Simulation summary

A free-standing 2D crystal of monoclinic ReS5SeTa2 (space group Cm, no. 8) (1 layer) was studied in HSE06+D3(BJ), where its electronic DOS in a window of about ±0.2 eV centered on the Fermi energy equals 0.321 states/eV per atom.
The neutral Mg$_{\mathrm{Cd}}$ defect (site 3 of 3) in Mg$_{3}$Cd$_{3}$S$_{5}$Te (space group Cm) (36-atom cell, from the pure elements) was studied in r²SCAN, where its formation enthalpy equals -1.6 eV.
MgCd$_{3}$HgSeTe$_{4}$ (space group Cm) was studied in GGA-PBEsol, where its average electron effective mass equals 0.05 m0.
NiAs-type IrSn (space group P6$_{3}$/mmc) was studied in PBEsol+SOC (remark: doubtful: it includes the strain energy of another functional's geometry), where its heat of formation equals -0.2 eV per atom.
Li$_{2}$TlICl$_{2}$ (space group I$\bar{4}$2m) was studied in r²SCAN+rVV10, where its average electron effective mass equals 0.49 m0.
Within GGA-PBEsol, ScF$_{3}$ (scandium fluoride) (space group Pm$\bar{3}$m) is found to have an average volume per atom of 16 A^3/atom. As measured, ScF3 (Pm-3m) has a volume of 16.15 Å³/atom (300 K, diffraction).
In$_{4}$Ga$_{3}$AlSb$_{8}$ (space group Cm) was studied in BEEF-vdW, where its calculated occupied-unoccupied gap equals 0.000 eV.
The Bi$_{\mathrm{Pb}}$ defect (site 2 of 2) in Pb$_{4}$CdTe$_{5}$ (space group C2/m) (1 in 12) was studied in HSE (remark: doubtful: it includes the strain energy of another functional's geometry), where its substitution energy E$_{sub}$ equals 1.0 eV.
Ga substituting for Si in Ir2Si (space group Pnma) (1 in 8) was studied in GGA-PBEsol, where its electronic DOS in a window of about ±0.4 eV centered on the Fermi energy equals 0.475 states/eV per atom.
Within LAK, AlBSb$_{2}$ (space group I$\bar{4}$2d) (remark: doubtful: it includes the strain energy of another functional's geometry) is found to have a heat of formation of 0.3 eV per atom.
a (001)-oriented La$_{3}$PAs$_{2}$ surface (space group Immm) (12.9 Å film) was studied in r²SCAN, where its ionisation energy equals 3.5 eV.
Within GGA-PBEsol, a neutral Sr vacancy (site 1 of 3) in Sr5Tl3 (space group Fmmm) (32-atom cell) is found to have an electronic DOS in a window of about ±0.4 eV centered on the Fermi energy of 1.117 states/eV per atom.
The Mn$_{\mathrm{Cr}}$ defect in MoCr$_{4}$Pt (space group F$\bar{4}$3m) (1 in 16) was studied in optB88-vdW, where its electronic DOS in a window of about ±0.4 eV centered on the Fermi energy equals 0.974 states/eV per atom.
Within HSE, a (100) slab of Mg$_{2}$Si (magnesium silicide) (space group P4/nmm) (10.3 Å film) is found to have a calculated VBM–CBM gap of 0.0 eV. Experiment gives bulk Mg2Si (cubic, Fm-3m) a band gap of 0.77 eV.
a (110)-oriented V$_{2}$MoAu surface (space group P4/mmm) (6.6 Å film) was studied in HISS, where its electronic DOS in a window of about ±0.2 eV centered on the Fermi energy equals 0.660 states/eV per atom.
Within r²SCAN+SOC, the Hf$_{\mathrm{Nb}}$ defect in A15 Nb$_{3}$Rh (1 in 24) is found to have an electronic DOS in a window of about ±0.4 eV centered on the Fermi energy of 0.781 states/eV per atom.
Ba$_{2}$Cd (space group I4/mmm) was studied in HISS, where its electronic DOS in a window of about ±0.2 eV centered on the Fermi energy equals 0.881 states/eV per atom and its average Fermi velocity equals 4.833 10⁵ m/s.
LaAlGe$_{2}$ (space group P$\bar{3}$m1) was studied in r²SCAN, where its elastic modulus C$_{33}$ equals 123.2 GPa, its elastic modulus C$_{44}$ equals 47.60 GPa, its polycrystalline Poisson's ratio ν (Hill average) equals 0.336, its polycrystalline longitudinal sound velocity equals 4.351 km s⁻¹, its shear sound speed (polycrystalline) equals 2.161 km s⁻¹ and its elastic-constant Debye temperature T$_{D}$ equals 253.7 K.
Within HSE, a (100)-oriented slab of TaCo$_{2}$Ni (about 9 Å thick, with Cu for the outermost Co) is found to have a magnetic moment of 0.3 μ_B/atom.
Sn substituting for As in Ga4P2AsSb (space group Pm) (1 in 4) was studied in rMS-RPBEl, where its calculated occupied-unoccupied gap equals 0.000 eV.
Within GGA-PBEsol, Mn2Co4ZnIn (space group P4/mmm) is found to have a mixing energy relative to MnCo$_{2}$Zn and MnCo$_{2}$In in the Fm$\bar{3}$m structure of 13.13 meV atom⁻¹.
ordered PdSe$_{1.5}$S$_{0.5}$ (space group P$\bar{3}$m1) was studied in rev-vdW-DF2 (remark: doubtful: it includes the strain energy of another functional's geometry), where its heat of formation equals -0.3 eV per atom.
Within GGA-PBEsol, a (100)-oriented slab of CoPt$_{2}$Ni (about 9 Å thick ({110} on the underlying tetragonal axes), with Sn for the outermost Pt) is found to have an electronic DOS in a window of about ±0.2 eV centered on the Fermi energy of 1.206 states/eV per atom, a spin polarisation in the vicinity of the Fermi level of -48.63 % and a highest spin magnetic moment among all atomic sites of 1.794 Bohr magnetons.
H$_{6}$CdI$_{2}$C$_{2}$N$_{2}$O$_{2}$ (space group P$\bar{1}$) was studied in HSE06+D3, where its calculated largest energy gap near the Fermi level equals 3.998 eV and its calculated occupied-unoccupied gap equals 3.998 eV.